Calculated properties

Compound, Space group, System, expt., Method, Remark, Result
Cs2SrF4, I4/mmm, at 2 GPa, -, HSE06, -, lowest q = 0 optical phonon frequency ν_opt (minus sign if imaginary) 38.44 1/cm
trigonal ordered Mg0.5Zn0.5Se, "P3m1, no. 156", uniaxial strain ∥ [0001]: -2%, -, r²SCAN, -, volume per atom 24 Å3/atom
cubic NaRa2O6Br, "Fm-3m, no. 225", -, -, LDA, doubtful: it includes the strain energy of another functional's geometry, formation enthalpy -1.8 eV per atom
tetragonal ordered SrBr1.5Cl0.5, "P-4m2, no. 115", -, -, LDA, -, volume per atom 30 Å3/atom
orthorhombic Li3Ti3Ir3SnSi2, "Imm2, no. 44", biaxially strained by +2.25% in the (100) plane, -, PBEsol, without LO-TO splitting, highest phonon wavenumber at q = 0 (without LO–TO splitting) 487 1/cm
HfO2, Pca21, -3% uniaxial strain along [010], unstrained HfO2 (P21/c): volume 11.53 Å³/atom (diffraction), r²SCAN, -, volume per atom 11 Å3/atom
rhombohedral V2CAl, "R-3m, no. 166", -, "V2CAl (211 MAX phase, P63/mmc): Poisson's ratio 0.2; V2CAl (P63/mmc): longitudinal speed of sound 7.989 km/s (polycrystal, ultrasonic speeds of sound), transverse speed of sound 4.913 km/s (polycrystal, ultrasonic speeds of sound)", PBEsol, -, (ρλ)_avg over directions 10.94 10⁻¹⁶ Ω m²; product of resistivity and electron mean free path in the ab plane 10.90 10⁻¹⁶ Ω m²; out-of-plane (c-axis) ρλ product 11.01 10⁻¹⁶ Ω m²; polycrystalline Poisson's ratio ν (Hill average) 0.310; longitudinal wave speed c_L in a polycrystal 7.494 km/s; transverse acoustic velocity v_T in polycrystalline form 3.929 km/s
rhombohedral ordered In0.2Al0.8P0.8Sb0.2, "R3m, no. 160", -, -, r²SCAN, -, density 3.356 g/cm^3; mean nearest-neighbour (NN) spacing 2.415 angstrom; a-axis lattice constant 4.027 angstrom; length of lattice vector c 49.51 angstrom; average nearest-neighbor distance at the 4-coordinate Sb site 2.587 angstrom
tetragonal Rb2SeCl4I2, "I4/m, no. 87", -, -, r2SCAN+D4, -, orientationally averaged effective hole mass (harmonic average) 1.662 mₑ
tetragonal Rb2HfIBr5, "I4mm, no. 107", -, -, HSE06, -, theoretical lowest direct band-gap energy E_dir 3.767 eV
rhombohedral Li7TaO6, "R3, no. 146", biaxially strained by -1.2% in the (0001) plane, -, r²SCAN, without LO-TO splitting, highest phonon wavenumber at q = 0 (without LO–TO splitting) 768 1/cm
monoclinic YAgO2, "P2/m, no. 10", -, -, r²SCAN, -, average nearest-neighbor distance at the 5-coordinate O site 2.359 angstrom
2H-molybdenum ditelluride, -, "-1.5% [1-100] uniaxial strain, lateral dimensions fixed", -, LDA, -, E_strained − E_unstrained 2.506 meV per atom; applied uniaxial stress (σ > 0 for tension) -2.216 GPa
RbBrF2, P63/mmc, -, -, HSE06, without LO-TO splitting, highest phonon wavenumber at q = 0 (without LO–TO splitting) 513 1/cm
B3N2As, P3m1, -, -, SCAN, -, mean density of states in a window of roughly ±0.2 eV centred on E_F 0.073 states/eV per atom
tetragonal Ti5Pd, "P4/mmm, no. 123", -, -, PET-OMAD-S (machine-learned potential), doubtful: it relaxed to a cell whose proportions differ from the given one's by over 8%, C44 64.51 GPa; polycrystalline Poisson's ratio ν (Hill average) 0.375; longitudinal wave speed c_L in a polycrystal 5.098 km/s; transverse acoustic velocity v_T in polycrystalline form 2.280 km/s; Debye temperature from elastic wave velocities 303.2 K
hexagonal CaZnSn, "P63mc, no. 186", P = 0.5 GPa, -, r²SCAN, -, mean density of states in a window of roughly ±0.2 eV centred on E_F 0.086 states/eV per atom
monoclinic Sr2TlTaO6, "C2/m, no. 12", -, -, PBEsol, -, static k value 41
rhombohedral ordered Mg0.5Zn0.5Se0.5Te0.5, "R3m, no. 160", -, -, PET-OMAD-S (machine-learned potential), without LO-TO splitting, highest phonon wavenumber at q = 0 (without LO–TO splitting) 268 1/cm
tetragonal MoSi2 (molybdenum disilicide), "P4/mmm, no. 123", -, -, PBEsol, -, mean density of states in a window of roughly ±0.2 eV centred on E_F 0.637 states/eV per atom; average Fermi velocity 3.161 10⁵ m/s
tetragonal Ti3RePt2, "P4/mmm, no. 123", -, -, r²SCAN, without LO-TO splitting, highest phonon wavenumber at q = 0 (without LO–TO splitting) 311 1/cm
Pd, Fm-3m, -1.6% uniaxial strain along [111], unstrained Pd (Fm-3m): resistivity 10.8 μΩ cm (bulk value), r²SCAN, -, electrical resistivity at 300 K 9 micro-ohm cm
PdNi2Ge4, R-3m, -, -, MACE-MPA-0 (machine-learned potential), -, lowest q = 0 optical phonon frequency ν_opt (minus sign if imaginary) 78.73 1/cm
trigonal Sr2H3Br, "P-3m1, no. 164", -, -, r²SCAN, -, theoretical band-gap energy 2.6 eV